Crystal; Space group; Case; Functional; Remark; Result; lab value
Mg4 S1 Se1 Te2; P-42m, #111; -0.5% equibiaxial strain in (001); GGA-PBEsol; -; static relative permittivity 8; -
As2 B3 In2 N3; R3m, #160; under 4.5 GPa pressure; rVV10; doubtful; density of states within about 0.2 eV of the Fermi energy 0.174 states/eV per atom; -
ordered MgS0.5Se0.5; P3m1, #156; -; GLLB-SC; -; harmonic mean of the directional hole effective masses 0.921 m_e; -
Pb1 Si5; P3m1, #156; -; DFT-LDA; -; "density of states within about 0.2 eV of the Fermi energy 0.177 states/eV per atom; VRH shear modulus G 45.73 GPa; Young's modulus (Voigt–Reuss–Hill average) 115.0 GPa; elastic stiffness constant C11 141.1 GPa; elastic stiffness constant C12 52.97 GPa; elastic stiffness constant C13 39.05 GPa"; -
Hg1 Mg3 S2 Se2; Cm, #8; at the lattice parameters of Cd3HgS2Se2; r²SCAN; doubtful; harmonic mean of the directional hole effective masses 0.788 m_e; -
BSb; -; sheet; GGA-PBEsol; -; electron affinity 4.2 eV; -
Sb10 Te3; R-3m, #166; -; vdW-DF-C09; -; atomic volume 31 Å³ per atom; volume = 30.84 Å³/atom (293 K, diffraction)
As2 Cr2 Sr1; I4/mmm, #139; +2.4% [001] uniaxial strain; r²SCAN; doubtful: it relaxed to a cell whose proportions differ from the given one's by over 8%; atomic volume 21 Å³ per atom; -
Hf2 O8 Si1 Sn1; I-4m2, #119; -; PBE0@PBE; -; computed E_g (direct) 6.152 eV; -
Bi1 K1 Nb2 O6; Pmm2, #25; -; GGA-PBE; -; atomic volume 14 Å³ per atom; -
Ca1 Cu1 Fe4 O8; R3m, #160; -; PBE+U; -; "density of states within about 0.4 eV of the Fermi energy 0.216 states/eV per atom; spin polarization near E_F 99.56 %; maximum local spin moment 4.020 μ_B"; -
Cs2Ni2Cl3I3; Cm; +1% uniaxial strain along [001]; GGA-PBE; -; atomic volume 35 Å³ per atom; -
zinc-blende Si0.5Ge0.5; F-43m, #216; -; GW (G0W0@PBEsol); -; computed E_gap 1.0 eV; Si0.5Ge0.5 (alloy, amorphous): optical gap = 1.45 eV (film, hydrogenated a-Si,Ge:H, about 50 at.% Ge, glow discharge, Tauc plot)
Lu8 Te1; P-62m, #189; -2% [11-20] uniaxial strain; r²SCAN; -; atomic volume 28 Å³ per atom; unstrained Lu8 Te1 (P-62m): volume = 28.74 Å³/atom (diffraction)
palladium; Fm-3m, #225; -; GGA-PBEsol; -; "density of states within about 0.2 eV of the Fermi energy 2.150 states/eV per atom; mean Fermi velocity ⟨v_F⟩ 2.946 10⁵ m/s; VRH shear modulus G 53.43 GPa; Young's modulus (Voigt–Reuss–Hill average) 147.6 GPa; elastic stiffness constant C11 247.5 GPa; elastic stiffness constant C12 186.8 GPa"; shear modulus = 43.6 GPa (fcc), Young's modulus = 112 GPa (fcc, 298 K), C11 = 224.5 GPa (single crystal), C12 = 173 GPa (fcc)
Ag3 Zn1; Cmmm, #65; -; revPBE; -; "aggregate shear-wave velocity V_S 1.661 km/s; Debye temperature from elastic constants 213.3 K"; -
Li4NbCu3O8; C2/m; +3% biaxial strain in the (001) plane; GGA-PBEsol; -; "maximum distance from O to its first-shell neighbors 2.212 Å; strain perpendicular to the (001) plane -1.681 %"; -
La2RuAlO6; P4/mmm; at 5 GPa; GGA-PBE; doubtful; maximum local spin moment 0.154 μ_B; -
Ge1 P8 Si4 Sn1; Pm, #6; -; PET-OMAD-S (machine-learned potential); -; atomic volume 21 Å³ per atom; -
MgZnO2; R-3m; -0.8% biaxial strain in the (0001) plane; PBE0@PBE; -; computed E_gap 4.9 eV; Mg0.5Zn0.5O (alloy): band gap = 4.5 eV (film, metastable solid solution)
Co4 Fe3 Pd4 Pt1; Pmm2, #25; -; r²SCAN; -; magnetic moment 1.5 μ_B/atom; -
Al4 Ba1; I4/mmm, #139; +0.75% [001] uniaxial strain; BLYP; -; atomic volume 26 Å³ per atom; -
Fe3 N1 V1; P4/mmm, #123; -1% equibiaxial strain in (110); DFT-LDA; doubtful; atomic volume 10 Å³ per atom; -
Co6 Ga2 Mn3 Si1; I4/mmm, #139; -; PW91; doubtful: it includes the strain energy of another functional's geometry; ΔE_f -0.3 eV per atom; -